weberite-type TaGd3O7 (C2221, no. 20) was studied in r²SCAN, where its maximum atom-resolved spin moment equals 6.931 μB.
A 2D form of CoSb2O3Br2 was studied in BEEF-vdW, where its maximum atom-resolved spin moment equals 2.527 μB.
Within r²SCAN, the (100) surface of orthorhombic Ni2CaO5 (Pmmn, no. 59) (d_slab = 3.6 Å) is found to have a maximum atom-resolved spin moment of 0.690 μB.
V5S8 (C2/m) was studied in SCAN+rVV10, where its maximum atom-resolved spin moment equals 1.950 μB. Experiment gives it an ordered moment of 1.5 μB (for V, neutron diffraction).
Within HSE06, the (010) surface of orthorhombic BiMoO4 (Pnc2, no. 30) (d_slab = 8.1 Å) is found to have a maximum atom-resolved spin moment of 2.445 μB.
tetragonal BiCu2AgF8 (I-4, no. 82) was studied in r²SCAN+D3(BJ), where its maximum atom-resolved spin moment equals 0.755 μB.
tetragonal TlFe2Se2 (I4/mmm, no. 139) was studied in HSE06, where its maximum atom-resolved spin moment equals 3.272 μB.
Within r²SCAN, Cs2MnFeC6N6 (I4/mmm) is found to have a maximum atom-resolved spin moment of 1.001 μB.
Within LDA, v_La^0 (site 1 of 2) in rhombohedral TaLa2NaO6 (R3, no. 146) (supercell size: 30 atoms) (remark: doubtful: the cell, or its vacuum, may be too small for this result) is found to have a maximum atom-resolved spin moment of 0.810 μB.
orthorhombic GaCrS3 (Cmc21, no. 36) was studied in vdW-DF2, where its maximum atom-resolved spin moment equals 2.898 μB.
Within BEEF-vdW, a neutral H interstitial in NaBe4As3 (P4/mmm) (64-atom cell) (remark: doubtful: differences from other cells or methods may come from unequal k-meshes, smearings or other settings) is found to have a maximum atom-resolved spin moment of 0.252 μB.
Within HSE06, a 2D form of trigonal MnMg2I6 (P-31m, no. 162) (number of layers: 2) is found to have a maximum atom-resolved spin moment of 4.540 μB.
Within HSEsol, a neutral In-on-Sn antisite in In2SnTe (I-42d) (32-atom cell) is found to have a maximum atom-resolved spin moment of 0.201 μB.
Within r²SCAN, the (010) surface of monoclinic Co3CsO6 (C2/m, no. 12) (d_slab = 8.4 Å) is found to have a maximum atom-resolved spin moment of 2.055 μB.
The (100) surface of orthorhombic gadolinium orthoaluminate (d_slab = 8.0 Å) was studied in HSE12s, where its maximum atom-resolved spin moment equals 6.956 μB.
Within PBEsol+U, nickel(II) orthosilicate spinel is found to have a maximum atom-resolved spin moment of 1.751 μB. In the lab, Ni2SiO4 (Pnma) shows an ordered moment of 2.08 μB (for Ni, the larger of two sites' moments, at 2 K, by neutron diffraction, on a powder).
CrVO4-type PVO4 (Cmcm, no. 63) was studied in r²SCAN+D3(BJ) (remark: not the ground state), where its maximum atom-resolved spin moment equals 1.644 μB. Experiment gives it an ordered moment of 0.8 μB (for V, at 2 K, by neutron diffraction, on a powder).
Within r²SCAN, the (001) surface of MgMnF4 (C2/c) (7.3 Å film) is found to have a maximum atom-resolved spin moment of 4.327 μB.
Within r²SCAN+rVV10, cubic V2Si2O7 (Fd-3m, no. 227) is found to have a maximum atom-resolved spin moment of 1.565 μB.
The (10-10) surface of hexagonal uranium(V,VI) oxide (P-62m, no. 189) (d_slab = 5.9 Å) was studied in r²SCAN, where its maximum atom-resolved spin moment equals 1.077 μB.
Within LDA+U, orthorhombic V2CaO5 (Pmmn, no. 59) (remark: not the ground state) is found to have a maximum atom-resolved spin moment of 1.000 μB.
Within HSEsol, Ag substituting for Si in hexagonal diamond Si (P63/mmc) (1 in 48) is found to have a maximum atom-resolved spin moment of 0.072 μB.
Within HSE06, trigonal Ir2SrBa3O9 (P-3m1, no. 164) is found to have a maximum atom-resolved spin moment of 1.182 μB.
orthorhombic FeTl3Cl5 (Fmmm, no. 69) was studied in r²SCAN, where its maximum atom-resolved spin moment equals 3.487 μB.
triclinic Lu3SmS8 (P1, no. 1) was studied in HSE06, where its maximum atom-resolved spin moment equals 4.940 μB.
C_O (site 4 of 5) in indium orthovanadate-I (1 in every 16 substituted) was studied in PBEsol (remark: doubtful: differences from other cells or methods may come from unequal k-meshes, smearings or other settings), where its maximum atom-resolved spin moment equals 0.867 μB.
Within r²SCAN, tetragonal manganese(II) telluride (I-4m2, no. 119) is found to have a maximum atom-resolved spin moment of 4.348 μB. Experiment gives MnTe (NiAs type, P63/mmc) an ordered moment of 5 μB (for Mn).
Within TM, PbPoMnO6 (P312) is found to have a maximum atom-resolved spin moment of 2.618 μB.
wolframite-type iron(III) vanadate was studied in r²SCAN+rVV10 (remark: not the ground state), where its maximum atom-resolved spin moment equals 3.921 μB. As measured, FeVO4 (P-1) has an ordered moment of 4.51 μB (for Fe, the largest of three sites, along the ellipse's major axis, at 2 K, by neutron diffraction).
Within N12, wurtz-kesterite SnCoLi2S4 is found to have a maximum atom-resolved spin moment of 2.189 μB.
The (10-10) surface of rhombohedral MoVF6 (R-3, no. 148) (d_slab = 4.5 Å) was studied in HSE06, where its maximum atom-resolved spin moment equals 1.977 μB.
Cr substituting for Re in Li2ReO3 (R-3c) (1 in 8) was studied in r²SCAN (remark: doubtful), where its maximum atom-resolved spin moment equals 2.692 μB.